{"formula": "AlPt3", "sg": "Pm-3m", "xc": "SevenNet-0 (machine-learned potential)", "min. optical phonon freq. at Γ (imag. as negative) [cm⁻¹]": 67.02}
{"formula": "Be2MgAs2", "sg": "P-3m1", "xc": "LDA", "average volume per atom [Å^3/atom]": 15.3}
{"formula": "NiScB4", "sg": "Pbam", "xc": "PBE", "average volume per atom [Å^3/atom]": 8.8, "expt.": "volume = 8.84 Å³/atom (diffraction)"}
{"formula": "Ni4CdCaO8", "sg": "F-43m", "xc": "LDA", "formation energy from the elements [eV per atom]": -1.38}
{"formula": "wurtzite gallium nitride", "xc": "PBE", "average volume per atom [Å^3/atom]": 12.2, "expt.": "volume = 11.52 Å³/atom (diffraction)"}
{"formula": "CrNbB7C", "sg": "Pm", "case": "lattice parameters set to VCrB7C values", "xc": "PBE", "mean density of states in a window of roughly ±0.2 eV centred on E_F [states/eV per atom]": 0.107}
{"formula": "TaSiAs", "sg": "P4/nmm", "case": "(001) biaxial strain, ε_∥ = +1%, ε_⊥ = 0", "xc": "PBEsol", "mean NN distance [Å]": 2.617, "shortest Ta–neighbor distance in the first coordination shell [Å]": 2.666, "distance from tantalum to the furthest atom in its first coordination sphere [Å]": 2.799}
{"formula": "ZrHfCo4Si4", "sg": "Cmmm", "xc": "PBE", "average volume per atom [Å^3/atom]": 13.5}
{"formula": "ReMoS2Se2", "sg": "P3m1", "case": "P = 4.5 GPa", "xc": "optB88-vdW", "mean density of states in a window of roughly ±0.2 eV centred on E_F [states/eV per atom]": 0.508}
{"formula": "CoMgO2", "sg": "Pmc21", "xc": "LDA+U", "maximum site-projected spin moment [μB]": 2.496}
{"formula": "HfSi5C6", "sg": "P3m1", "xc": "HSE06@PBE", "calculated bandgap energy [eV]": 1.91}
{"formula": "NiCo3Si8", "sg": "C2/m", "xc": "r2SCAN", "average volume per atom [Å^3/atom]": 12.6}
{"formula": "In4GaN3As2", "sg": "R3m", "case": "at 20 GPa", "xc": "PBE", "average volume per atom [Å^3/atom]": 15.9}
{"formula": "cubic ZrO2", "sg": "Fm-3m", "xc": "PBEsol", "total-energy difference E − E_P21/c [meV atom⁻¹]": 48.62}
{"formula": "Pt3PdGe2Si2", "sg": "Pm", "xc": "PBEsol", "remark": "doubtful: it includes the strain energy of another functional's geometry", "formation energy from the elements [eV per atom]": -0.60}
{"formula": "SrIn2As2", "sg": "P63/mmc", "xc": "r2SCAN", "remark": "without LO-TO splitting", "highest phonon wavenumber at q = 0 (without LO–TO splitting) [cm⁻¹]": 208}